Crystal & Symmetry & System & Method & Remark & Calculated band gap [eV] & experiment \\
\hline
WSeS & P-6m2 & - & AM05 & - & 0.5 & WSeS (P3m1): optical gap = 1.84 eV (film, 1 layer, photoluminescence band centre) \\
Hf6NiSb2 & No. 189 & -1% (0001) biaxial strain & DFT (PBEsol) & - & 0.0 & - \\
PtNi3Ge4 & No. 6 & in the PtNi3Si4 lattice & DFT (PBEsol) & - & 0.0 & - \\
K2TaNbO6 & No. 123 & external pressure of 8 GPa & HSE06@PBE & - & 3.6 & KTa0.5Nb0.5O3 (alloy) at ambient pressure: band gap = 3.6 eV \\
Mg3ZnO4 & Cmmm & - & PBE0 & - & 5.7 & - \\
Ni2CuAl2 & No. 156 & - & r2SCAN meta-GGA & - & 0.0 & - \\
Rb2SeCl3I3 & No. 160 & - & DFT (PBEsol) & - & 1.3 & - \\
Fe7CoMnNi5 & No. 99 & - & r2SCAN meta-GGA & - & 0.0 & - \\
C & Fd-3m & - & GW (G₀W₀@PBEsol) & - & 5.4 & band gap = 5.4 eV (diamond, 0 K) \\
Si4Ge2CSn & No. 156 & ordered, space group P3m1, 8% unlike pairs & DFT (PBE) & - & 0.0 & - \\
GaSb-I & - & - & PBE0 & - & 1.4 & band gap = 0.7 eV (ZnS type, 298 K) \\
Cd4Hg2SeTe5 & No. 156 & +1.2% (0001) biaxial strain & DFT-LDA & doubtful: so small a gap may close between the k-points & 0.1 & - \\
cubic PbZrO3 & Pm-3m & - & DFT (PBEsol) & - & 2.3 & - \\
SrNi2Ag3 & No. 191 & +1% biaxial (0001) strain at constant perpendicular cell length & r2SCAN meta-GGA & - & 0.0 & - \\
Pb2GeSe3 & No. 164 & +0.5% (10-10) biaxial strain & PBE0 & - & 0.0 & - \\
C15 TaV2 & Fd-3m & -4.5% biaxial strain in the (001) plane & DFT (PBE) & - & 0.0 & unstrained TaV2 (C-15, Fd-3m): band gap = 0 eV (a metal, no gap) \\
ordered Ta0.5Nb0.5Al3 & No. 123 & +1% (001) biaxial strain & RPBE & - & 0.0 & - \\
ordered GaSe0.5S0.5 & No. 160 & external pressure of 4.5 GPa & HSE06@PBE & - & 1.5 & - \\
KCsClI & No. 123 & external pressure of 0.5 GPa & HSE06@PBE & - & 5.0 & - \\
Zn2AsI & No. 160 & +2% biaxial (0001) strain at constant perpendicular cell length & HSE06@PBE & - & 1.1 & - \\
CoNiGeSi & No. 4 & -1% (100) biaxial strain & MS2 & - & 0.0 & - \\
Cs2Tl2Br3Cl3 & No. 42 & ε_[010] = +1.6%, uniaxial & r²SCAN0 & - & 2.2 & - \\
CuNiF4 & Cmmm & +3% uniaxial strain along [100] & DFT (PBE) & doubtful & 0.0 & - \\
Ta3SbS10 & No. 6 & - & DFT (PBEsol) & - & 0.2 & - \\